Ba2SnTiO6 in P4mm
functional: DFT (PBEsol)
remark: doubtful: it includes the strain energy of another functional's geometry
E_f: -2.74 eV atom⁻¹

SnSi3 in Pmn21
functional: DFT (r2SCAN)
mean atomic volume: 23.4 Å3/atom

GeSi4 in C2/m, +1% uniaxial strain along [010]
functional: DFT (LDA)
direction-averaged hole mass m_h (harmonic mean): 0.191 m0

Ni2Cu3 in C2/m, biaxially strained by +1% in the (001) plane
functional: DFT (PBE)
remark: doubtful
D(E) averaged from about 0.2 eV below to about 0.2 eV above E_F: 0.766 states/eV per atom

CaF2 in Pmc21, +2.25% shear strain between [100] and [010]
functional: HSE06@PBE
theoretical direct band gap: 8.943 eV
observed: unstrained CaF2 (Fm-3m): smallest direct gap 12.1 eV (far-UV reflectance)

Be2RuPt in P4/mmm, under 6 GPa
functional: CHGNet 0.3.0 (machine-learned potential)
frequency of the lowest Γ-point optical mode (negative values denote imaginary frequencies): 59.24 cm-1

ZrSnHf2Si2O12 in C2, -2% uniaxial strain along [010]
functional: DFT (PBE)
electron band mass: 0.91 m0

La2FeAlO6 in R-3, -4.5% strain along the [0001] axis, no transverse cell relaxation
functional: DFT (PBEsol)
remark: doubtful
D(E) averaged from about 0.2 eV below to about 0.2 eV above E_F: 0.473 states/eV per atom
spin polarization around the Fermi energy: -99.99 %
largest atomic spin magnetic moment: 0.869 μB
strain energy per atom: 27.46 meV/atom

FeMnF4 in Cmmm
functional: revPBE
mean atomic volume: 13.5 Å3/atom

C3Si5 in R3m
functional: PET-OMAD-S (machine-learned potential)
mean atomic volume: 12.3 Å3/atom

CdZn3O4 in Cm
functional: DFT (PBEsol)
remark: doubtful: the gap is so narrow that the bands may be inverted
electron band mass: 0.07 m0

cubic double perovskite Ba2CaOsO6
functional: DFT (PBEsol)
remark: doubtful
shortest Os–neighbor distance in the first coordination shell: 1.925 Å
longest Os–neighbour distance in the first coordination sphere: 1.925 Å